DFT results

L10 CoPt by OFR2 -> density of states within about 0.4 eV of the Fermi energy 1.010 states/eV per atom, spin polarization near the Fermi level -57.07 %, largest single-site spin moment (m_max) 1.916 Bohr magnetons, ΔH_mix from the Fm-3m end members Co and Pt -92.56 meV per atom; vs measured: ordered moment 1.7 μB (for Co, on a powder)
L12 Ni3Fe, Fe-site Re, 1 in 8 by DFT-PBEsol -> density of states within about 0.4 eV of the Fermi energy 0.942 states/eV per atom, spin polarization near the Fermi level -48.73 %, M_tot per cell 34.16 Bohr magnetons, largest single-site spin moment (m_max) 3.002 Bohr magnetons
trigonal palladium bismuth selenide (PdBiSe) (No. 156) by DFT-PBEsol -> density of states within about 0.4 eV of the Fermi energy 0.442 states/eV per atom
orthorhombic zirconium titanium tungsten silicide (ZrTiWSi2) (No. 65) by HSE03 -> density of states within about 0.4 eV of the Fermi energy 0.320 states/eV per atom, highest Γ-point phonon frequency of the simulation cell 513.5 cm⁻¹, mixing enthalpy with respect to P4/mbm Ti2WSi2 and P4/mbm Zr2WSi2 27.21 meV per atom
cubic Rh-Zn compound RhZn7 (No. 225), neutral antisite Zn on the Rh sublattice, 32-atom cell by hybrid DFT (HSE06) -> density of states within about 0.4 eV of the Fermi energy 0.207 states/eV per atom
Mo6SnSe8 Chevrel phase by hybrid DFT (HSE06) -> density of states within about 0.4 eV of the Fermi energy 0.345 states/eV per atom
tetragonal Ti-Au compound TiAu2 (No. 139), Au-site Lu, 1 in 18 by DFT-PBEsol -> density of states within about 0.4 eV of the Fermi energy 0.786 states/eV per atom, spin polarization near the Fermi level 20.16 %, M_tot per cell 5.263 Bohr magnetons, largest single-site spin moment (m_max) 0.679 Bohr magnetons
tetragonal iron titanium silicide (Fe4TiSi3) (No. 123), neutral antisite Si on the Ti sublattice, 32-atom cell by DFT-PBEsol -> density of states within about 0.4 eV of the Fermi energy 0.426 states/eV per atom
tetragonal Ba-Al compound Ba2Al (No. 139), neutral interstitial Ba, 27-atom cell by MS-PBEl -> density of states within about 0.4 eV of the Fermi energy 0.867 states/eV per atom
orthorhombic SrCuO2 by AM05 -> density of states within about 0.4 eV of the Fermi energy 0.176 states/eV per atom
tetragonal gold tin antimonide (AuSn5Sb4) (No. 139), neutral interstitial Sn, 30-atom cell by vdW-DF2 -> density of states within about 0.4 eV of the Fermi energy 0.486 states/eV per atom
monoclinic Ta-Ti-Ni compound TaTiNi10 (No. 12) by DFT (r2SCAN) -> density of states within about 0.4 eV of the Fermi energy 0.984 states/eV per atom, G_VRH 93.85 GPa, polycrystalline Young's modulus (Hill) 247.2 GPa, mixing enthalpy with respect to Cmmm TaNi5 and Cmmm TiNi5 -0.891 meV per atom, Poisson's ratio ν_H in the Hill approximation 0.317, aggregate compressional wave velocity V_P 5.919 km/s